compound; symmetry; system; theory; remark; highest optical phonon frequency at Γ [cm^-1]; expt.
Zr3C2S; No. 194; -; MACE-MPA-0 (machine-learned potential); without LO-TO splitting; 548; -
Ti4InN2S; No. 187; -; PBEsol; without LO-TO splitting; 593; -
VCrIr3Mn3; P-6m2; -; r2SCAN; without LO-TO splitting; 282; -
YScIn2N4; No. 99; (001) plane strained biaxially by +2%, remaining dimensions unchanged; HSE06; without LO-TO splitting; 628; -
ordered In0.75Al0.25P0.25As0.75; No. 160; uniaxial strain ∥ [1-100]: +3%; MACE-MPA-0 (machine-learned potential); without LO-TO splitting; 327; -
211 MAX phase vanadium aluminum carbide; -; under biaxial strain of -0.5% in the (11-20) plane; MACE-MPA-0 (machine-learned potential); without LO-TO splitting; 535; -
α-lithia; -; uniaxial [001] strain of +4.5%, laterally clamped; r2SCAN; without LO-TO splitting; 542; unstrained Li2O (antifluorite, Fm-3m): highest zone-centre phonon = 520 cm⁻¹ (powder, Raman spectroscopy)
ordered In0.25Al0.75As0.5Sb0.5; No. 160; under biaxial strain of -1.5% in the (0001) plane; r2SCAN; without LO-TO splitting; 371; -
CaPdLiZn; R3m; -; PBEsol; without LO-TO splitting; 346; -
ordered CaCuP0.5As0.5; No. 187; -; PBEsol; without LO-TO splitting; 279; -
HfV2N; No. 129; at the lattice parameters of HfTa2N; r2SCAN; "doubtful; without LO-TO splitting"; 440; -
aluminum nitride; -; -; PET-OMAD-S (machine-learned potential); without LO-TO splitting; 712; AlN (F-43m): highest zone-centre phonon = 646 cm⁻¹ (film, infrared spectroscopic ellipsometry)